Within r2SCAN+rVV10, Cs4RuO4 (C2/m) is found to have a highest phonon frequency of 688 cm-1, a mean phonon frequency of 203 cm-1, a Debye temperature of the mean phonon frequency of 390 K, a widest phonon gap of 69 cm-1, a zero point energy of 37.8 meV/atom and an isochoric specific heat at 298 K of 0.286 J/(g K).

Within r²SCAN, Sr6Al7O16 (I-43d) (remark: may be too low, without LO-TO splitting) is found to have a highest phonon frequency of 893 cm-1.

HgCd2Se2S (Cmc21) was studied in r2SCAN+rVV10, where its highest phonon frequency equals 290 cm-1, its highest longitudinal phonon frequency at gamma equals 290 cm-1, its mean phonon frequency equals 132 cm-1, its Debye temperature of the mean phonon frequency equals 254 K, its widest phonon gap equals 42 cm-1 and its zero point energy equals 24.6 meV/atom.

pyrite-type MnTe2 (Pa-3) was studied in r2SCAN+rVV10 (remark: may be too low, without LO-TO splitting), where its highest phonon frequency equals 174 cm-1.

InAl2As3 (Cc) was studied in r2SCAN+rVV10, where its highest phonon frequency equals 384 cm-1, its highest longitudinal phonon frequency at gamma equals 384 cm-1, its mean phonon frequency equals 209 cm-1, its Debye temperature of the mean phonon frequency equals 401 K, its widest phonon gap equals 98 cm-1 and its zero point energy equals 38.9 meV/atom.

ZrSnF6 (P2/c) was studied in r2SCAN+rVV10, where its highest phonon frequency equals 590 cm-1, its highest longitudinal phonon frequency at gamma equals 590 cm-1, its mean phonon frequency equals 259 cm-1, its Debye temperature of the mean phonon frequency equals 497 K, its widest phonon gap equals 0 cm-1 and its zero point energy equals 48.2 meV/atom.

Within r²SCAN, Mn2RhSe4 (Cm) is found to have a highest phonon frequency of 243 cm-1, a mean phonon frequency of 149 cm-1, a Debye temperature of the mean phonon frequency of 285 K, a widest phonon gap of 0 cm-1, a zero point energy of 27.6 meV/atom and an isochoric specific heat at 298 K of 0.315 J/(g K).

PbTi2O5 (Pmmn) was studied in r²SCAN, where its highest phonon frequency equals 950 cm-1, its highest longitudinal phonon frequency at gamma equals 950 cm-1, its mean phonon frequency equals 350 cm-1, its Debye temperature of the mean phonon frequency equals 672 K, its widest phonon gap equals 84 cm-1 and its zero point energy equals 65.1 meV/atom.

LiClO4·3H2O (P63mc) was studied in r2SCAN+rVV10, where its highest phonon frequency equals 3753 cm-1, its highest longitudinal phonon frequency at gamma equals 3753 cm-1, its mean phonon frequency equals 946 cm-1, its Debye temperature of the mean phonon frequency equals 1814 K, its widest phonon gap equals 1950 cm-1 and its zero point energy equals 175.8 meV/atom.

NiCo4VS8 (R3m) was studied in r²SCAN (remark: may be too low, without LO-TO splitting), where its highest phonon frequency equals 524 cm-1.

NiIn2Se4 (P1) was studied in r2SCAN+rVV10, where its highest phonon frequency equals 253 cm-1, its highest longitudinal phonon frequency at gamma equals 253 cm-1, its mean phonon frequency equals 142 cm-1, its Debye temperature of the mean phonon frequency equals 272 K, its widest phonon gap equals 27 cm-1 and its zero point energy equals 26.4 meV/atom.

Within r2SCAN+rVV10, RbTaCl6 (C2/c) is found to have a highest phonon frequency of 381 cm-1, a mean phonon frequency of 161 cm-1, a Debye temperature of the mean phonon frequency of 309 K, a widest phonon gap of 100 cm-1, a zero point energy of 30.0 meV/atom and an isochoric specific heat at 298 K of 0.389 J/(g K).

C6H8MnO4 (C2/c) was studied in r2SCAN+rVV10, where its highest phonon frequency equals 3102 cm-1, its mean phonon frequency equals 1086 cm-1, its Debye temperature of the mean phonon frequency equals 2083 K, its widest phonon gap equals 1394 cm-1, its zero point energy equals 201.9 meV/atom and its isochoric specific heat at 298 K equals 0.967 J/(g K).

RbAuBr2Cl2 (C2/c) was studied in r2SCAN+rVV10, where its highest phonon frequency equals 357 cm-1, its highest longitudinal phonon frequency at gamma equals 353 cm-1, its mean phonon frequency equals 126 cm-1, its Debye temperature of the mean phonon frequency equals 242 K, its widest phonon gap equals 75 cm-1 and its zero point energy equals 23.5 meV/atom.

Within r2SCAN+rVV10, ordered SnSe0.2S0.8 (C2/m) (remark: may be too low, without LO-TO splitting) is found to have a highest phonon frequency of 236 cm-1.

Within r²SCAN, CaAg2P4O12 (P4/nbm) is found to have a highest phonon frequency of 1337 cm-1, a highest longitudinal phonon frequency at gamma of 1334 cm-1, a mean phonon frequency of 477 cm-1, a Debye temperature of the mean phonon frequency of 916 K, a widest phonon gap of 94 cm-1 and a zero point energy of 88.8 meV/atom.

BaLa2Ta2N6 (I4/mmm) was studied in r²SCAN (remark: may be too low, without LO-TO splitting), where its highest phonon frequency equals 889 cm-1.

perovskite LaWN3 was studied in r²SCAN, where its highest phonon frequency equals 983 cm-1, its mean phonon frequency equals 353 cm-1, its Debye temperature of the mean phonon frequency equals 677 K, its widest phonon gap equals 95 cm-1, its zero point energy equals 65.7 meV/atom and its isochoric specific heat at 298 K equals 0.262 J/(g K).

Ag2S (P21212) was studied in r2SCAN+rVV10, where its highest phonon frequency equals 305 cm-1, its highest longitudinal phonon frequency at gamma equals 292 cm-1, its mean phonon frequency equals 134 cm-1, its Debye temperature of the mean phonon frequency equals 257 K, its widest phonon gap equals 42 cm-1 and its zero point energy equals 24.9 meV/atom. When Ag2S (α, monoclinic, P21/c) is measured, the Debye temperature is 70 K.

Pb2Ti4O9F2 (C2/m) was studied in r²SCAN, where its highest phonon frequency equals 941 cm-1, its highest longitudinal phonon frequency at gamma equals 941 cm-1, its mean phonon frequency equals 329 cm-1, its Debye temperature of the mean phonon frequency equals 631 K, its widest phonon gap equals 0 cm-1 and its zero point energy equals 61.2 meV/atom.

Within r²SCAN, AgCrTiS4 (I212121) (remark: may be too low, without LO-TO splitting) is found to have a highest phonon frequency of 394 cm-1.

LiGaS2 (Pna21) was studied in r²SCAN, where its highest phonon frequency equals 443 cm-1, its highest longitudinal phonon frequency at gamma equals 443 cm-1, its mean phonon frequency equals 256 cm-1, its Debye temperature of the mean phonon frequency equals 491 K, its widest phonon gap equals 52 cm-1 and its zero point energy equals 47.6 meV/atom.

SrNi2As2 (I4/mmm) was studied in r²SCAN, where its highest phonon frequency equals 240 cm-1, its mean phonon frequency equals 145 cm-1, its Debye temperature of the mean phonon frequency equals 279 K, its widest phonon gap equals 0 cm-1, its zero point energy equals 27.0 meV/atom and its isochoric specific heat at 298 K equals 0.335 J/(g K). In the lab, it shows a Debye temperature of 244 K (ThCr2Si2-type tetragonal, single crystal, calorimetric, specific heat).

TaMnRuSn (F-43m) was studied in r²SCAN (remark: may be too low, without LO-TO splitting), where its highest phonon frequency equals 301 cm-1.